Crystal & Space group & Case & Functional & Cell volume per atom [Å³/atom] & experiment \\
\hline
Pb2STe & P-1 & - & r2SCAN & 30.5 & - \\
PdSnSe4 & P21/c & - & r2SCAN+rVV10 & 23.8 & - \\
chalcopyrite silver aluminium sulfide & - & - & AM05 & 21.1 & volume = 20.80 Å³/atom (diffraction) \\
monoclinic C$_{2}$H$_{2}$N$_{6}$O$_{4}$ & P2$_{1}$/c & under 6 GPa pressure & rVV10 & 9.0 & C2H2N6O4 (P21/c) at ambient pressure: volume = 11.47 Å³/atom (293 K, diffraction) \\
monoclinic V$_{2}$MoTe$_{6}$ & C2/m & - & r2SCAN+rVV10 & 25.3 & - \\
orthorhombic Mo$_{3}$B$_{4}$ & Immm & - & r2SCAN & 9.6 & - \\
N-niobium(V) oxide & C2/m & biaxially strained by -1.2% in the (001) plane & r2SCAN & 13.9 & unstrained Nb2O5 (C2/c): volume = 11.91 Å³/atom (diffraction) \\
tetragonal ordered Ba$_{0.75}$Ca$_{0.25}$S & P4/mmm & - & HSE06 & 30.7 & - \\
tetragonal MgAu$_{2}$SiS$_{4}$ & I$\bar{4}$2m & - & PET-OMat-S (machine-learned potential) & 21.7 & - \\
monoclinic HfZrTi$_{2}$S$_{4}$Se$_{4}$ & C2/m & under 1 GPa pressure & HSE06+D3(BJ) & 20.4 & - \\
hexagonal BaZnSi & P6$_{3}$/mmc & biaxially strained by +1.2% in the (10$\bar{1}$0) plane & MACE-MPA-0 (machine-learned potential) & 27.9 & unstrained BaZnSi (P63/mmc): volume = 26.90 Å³/atom (diffraction) \\
orthorhombic HfTi$_{2}$B$_{4}$ & Immm & - & SCAN+rVV10 & 10.2 & - \\